First-principles data

Crystal & Space group & System & Method & Remark & Volume [Å³ per atom] & lab value \\
\hline
Ba$_4$GeAs$_2$P$_2$ & P-43n, No. 218 & randomly substituted solid solution & r2SCAN+rVV10 & - & 32.3 & - \\
orthorhombic CsU$_2$O$_6$ & Imma, No. 74 & - & r2SCAN+U & - & 19.6 & CsU2O6 (R-3): volume 18.29 Å³/atom (diffraction) \\
cubic NbO & Pm-3m, No. 221 & - & r2SCAN & - & 12.5 & volume 12.44 Å³/atom (diffraction) \\
Mn$_{1.25}$Zr$_{3.75}$Si$_3$ & P6$_3$/mcm, No. 193 & randomly substituted solid solution & r2SCAN & - & 18.2 & - \\
Ba2IrSi & R3m & - & r2SCAN+rVV10 & - & 34.5 & - \\
In$_{0.625}$V$_{0.375}$N & P6$_3$mc, No. 186 & randomly substituted solid solution & r2SCAN & The cell didn't keep the structure that is given, since its atoms moved up to 0.9 Å from their sites, so its values are those of a distorted form & 14.1 & - \\
monoclinic Ag$_2$PbIrBr$_8$ & P2/m, No. 10 & - & r2SCAN+rVV10 & - & 28.0 & - \\
tetragonal Ni$_5$AlSe$_2$ & I4/mmm, No. 139 & - & r2SCAN+rVV10 & - & 14.4 & - \\
hexagonal Y$_2$Co$_{12}$P$_7$ & P-6, No. 174 & - & r2SCAN & - & 11.9 & - \\
Fe$_3$B$_{0.5}$C$_{0.5}$ & Pnma, No. 62 & randomly substituted solid solution & r2SCAN & - & 9.8 & - \\
cubic Ba$_3$Bi$_4$O$_{12}$ & Im-3m, No. 229 & - & r2SCAN & - & 16.5 & - \\
LaV$_{0.75}$Co$_{0.25}$O$_3$ & P2$_1$/c, No. 14 & randomly substituted solid solution & r2SCAN+U & - & 12.2 & - \\
Sc0.75In0.25NbO4 & P2/c & random alloy & r2SCAN & - & 11.8 & - \\
Nb$_{0.722}$V$_{0.278}$Si$_2$ & P6$_2$22, No. 180 & randomly substituted solid solution & r2SCAN & - & 14.0 & - \\
cubic ScHf$_3$N$_4$ & Pm-3m, No. 221 & - & r2SCAN & - & 11.5 & - \\
Ba1.5Sr0.5ZnWO6 & Fm-3m & random alloy & r2SCAN & - & 13.2 & - \\
Mo$_{0.25}$Nb$_{0.75}$Se$_2$ & P6$_3$/mmc, No. 194 & randomly substituted solid solution & r2SCAN+rVV10 & - & 22.0 & - \\
monoclinic CaFeO$_3$ & P2$_1$/c, No. 14 & - & r2SCAN & - & 10.6 & - \\
Nb$_3$Sn$_{0.25}$Rh$_{0.75}$ & Pm-3n, No. 223 & randomly substituted solid solution & r2SCAN & - & 17.4 & - \\
V$_{1.75}$In$_{0.25}$O$_3$ & C2/c, No. 15 & randomly substituted solid solution & r2SCAN+U & - & 10.5 & - \\
MgSe$_{0.622}$S$_{0.378}$ & F-43m, No. 216 & randomly substituted solid solution & r2SCAN+rVV10 & - & 24.6 & - \\
La8Ge3Se5 & R-3m & - & r2SCAN+rVV10 & - & 29.3 & - \\
2H-barium nickel trioxide & - & - & r2SCAN+U & - & 13.2 & volume 13.20 Å³/atom (diffraction) \\
Gd$_2$TiSnO$_7$ & Fd-3m, No. 227 & randomly substituted solid solution & r2SCAN & - & 12.5 & - \\